Calculated properties

We ran DFT (PBEsol) on MoCrB4 [#191] and found that its net magnetic moment μ is 0.00 Bohr magnetons per atom.
When TaFe2 [#194] is calculated with DFT (PBE), the volume is 13.0 Å3/atom.
When LiNb2AgO6 [#155] is calculated with HSE06@PBE, the calculated E_g (direct) is 3.376 eV.
When alpha-MoB2 [#191] is calculated with DFT (PBE), the near-Fermi-level density of states (DOS, window half-width ≈ 0.2 eV) is 0.486 states/eV per atom and the mean Fermi speed is 6.561 10⁵ m/s.
We ran GFN1-xTB (tight binding) on ordered Si0.5Ge0.5 [#194] and found that its near-Fermi-level density of states (DOS, window half-width ≈ 0.2 eV) is 0.496 states/eV per atom, its mean Fermi speed is 6.301 10⁵ m/s and its energy relative to the Imm2 phase is 380.1 meV/atom.
We ran DFT (PBE) on KBBF (KBe2BO3F2) [#155] and found that its hole conductivity effective mass (directional harmonic mean) is 2.674 m_0.
When zinc-blende ZnS [#216] (uniaxial strain ∥ [111]: +1%) is calculated with revPBE+D3(BJ), the volume is 19.2 Å3/atom. In the lab, unstrained ZnS (F-43m) shows a volume of 19.78 Å³/atom (diffraction).
When Ta7Fe6 [R-3m] (-0.8% biaxial strain in the (0001) plane) is calculated with DFT (PBEsol), the near-Fermi-level density of states (DOS, window half-width ≈ 0.4 eV) is 1.047 states/eV per atom, the degree of spin polarisation around E_F is -10.69 %, the largest on-site spin moment is 1.224 Bohr magnetons, the energy difference ΔE with respect to the unstrained lattice is 2.366 meV/atom and the mean in-plane stress σ_∥ (positive = tensile) is -3.497 GPa.
We ran DFT (PBEsol) on theta-Al2O3 ((001) in-plane biaxial strain of +1.6%) and found that its a is 12.02 Å, its lattice constant b is 2.970 Å, its unit cell dimension c is 5.599 Å, its ρ_calc is 3.497 g cm⁻³, its average nearest-neighbour interatomic distance is 1.801 Å and its shortest O nearest-neighbour distance is 1.764 Å. As measured, Al2O3 (C2/m) has a = 11.86, c = 5.63 Å (powder, X-ray diffraction, on the paper's own axes). As measured, unstrained Al2O3 (θ, C2/m) has a density of 3600 kg/m³ (approximate value).
We ran DFT (PBE) on InF3 [R-3c] and found that its total (electronic + ionic) dielectric constant is 6.1.
When Cd2ZnTe3 [Cm] (-0.5% uniaxial strain along [001]) is calculated with BLYP+D3, the volume is 33.7 Å3/atom.
When ordered In0.5Ga0.5Se [#23] ((001) in-plane biaxial strain of +3.6%) is calculated with HSE06 hybrid DFT, the calculated VBM–CBM gap is 0.69 eV.
We ran PBE+U+D3 on AuCu3OS [#160] (with the lattice vectors of AgCu3OS) and found that its calculated VBM–CBM gap is 0.59 eV.
We ran DFT (PBE) on Sn2NP [R-3m] and found that its near-Fermi-level density of states (DOS, window half-width ≈ 0.2 eV) is 0.370 states/eV per atom and its mean Fermi speed is 8.479 10⁵ m/s.
We ran GW (G0W0 from PBE) on LiNbO2 [P63/mmc] (+1% biaxial strain in the (0001) plane) and found that its calculated VBM–CBM gap is 2.33 eV.
We ran DFT (PBEsol) on LiTiTe2 [#164] and found that its ρ_0λ within the basal plane is 14.99 10⁻¹⁶ Ω m².
When ordered HgS0.8Se0.2 [#119] is calculated with PBEsol+D3(BJ) (remark: without LO-TO splitting), the highest optical phonon frequency at Γ is 288 cm-1.
When cubic CoSe2 [Pa-3] is calculated with SevenNet-0 (machine-learned potential), the volume is 16.7 Å3/atom. As measured, CoSe2 (Pa-3) has a volume of 16.76 Å³/atom (diffraction).
We ran rVV10 on GaB2N2P [#38] (with the lattice vectors of AlB2N2P) and found that its calculated VBM–CBM gap is 1.07 eV.
We ran WC on BaS2 [#15] ((001) biaxial strain, ε_∥ = +3%, ε_⊥ = 0) and found that its calculated E_g (direct) is 1.422 eV.
We ran r2SCAN meta-GGA on Sr3Bi2O8 [R-3m] (on the lattice of Sr3V2O8) and found that its m_e* is 0.29 m_0.
When LiTaO3 [#127] is calculated with MACE-MPA-0+D3(BJ) (machine-learned potential), the energy relative to the R3c phase is 108.7 meV/atom.
We ran r2SCAN meta-GGA on Ba2MnFeO6 [#123] ((001) in-plane biaxial strain of +1%) and found that its net magnetic moment μ is 0.70 Bohr magnetons per atom.
When ZrSnSSe3 [#156] ((0001) in-plane biaxial strain of +2.4%) is calculated with DFT (PBEsol), the m_e* is 0.44 m_0.
We ran MACE-MPA-0 (machine-learned potential) on Rb2CuSbBr6 [P-3m1] and found that its ΔH_f is -1.15 eV/atom.
We ran DFT (PBE) on 3C-SiC (external pressure of 7.5 GPa) and found that its orientationally averaged electronic relative permittivity ε_r,∞ is 6.867, its directionally averaged long-wavelength refractive index is 2.621 and its linear birefringence (e-ray index minus o-ray index) is 0.000. In the lab, SiC (3C, F-43m) at ambient pressure shows an electronic permittivity of 6.52 (300 K). In the lab, SiC (beta, F-43m) at ambient pressure shows a refractive index of 2.66 (at 568 nm). In the lab, SiC (moissanite, P63mc) at ambient pressure shows a size of the birefringence of 0.043 (synthetic).
We ran MEAM (force field) on Ni3Cu [#139] (uniaxial strain ∥ [110]: +1.5%) and found that its volume is 11.2 Å3/atom.
When ordered Hf0.5Ti0.5Ge [#11] is calculated with r2SCAN+SOC, the total DOS at the Fermi energy is 0.166 states/eV per atom.
We ran DFT (PBEsol) on SrFePbBi [I4/mmm] (remark: not the ground state) and found that its near-Fermi-level density of states (DOS, window half-width ≈ 0.2 eV) is 1.096 states/eV per atom, its degree of spin polarisation around E_F is -36.04 % and its largest on-site spin moment is 2.556 Bohr magnetons.
When WMoN2 [Cc] (+1.5% biaxial strain in the (010) plane) is calculated with r2SCAN meta-GGA, the near-Fermi-level density of states (DOS, window half-width ≈ 0.4 eV) is 0.329 states/eV per atom, the energy difference ΔE with respect to the unstrained lattice is 9.799 meV/atom and the mean in-plane stress σ_∥ (positive = tensile) is 10.31 GPa.
We ran AM05 on vacancy-ordered double perovskite Rb2SnCl6 [Fm-3m] (+3% uniaxial strain along [110], other dimensions held) and found that its m_e* is 0.60 m_0.
When TiNiSi4 [#13] (external pressure of 2.5 GPa) is calculated with MACE-MPA-0 (machine-learned potential), the volume is 13.0 Å3/atom.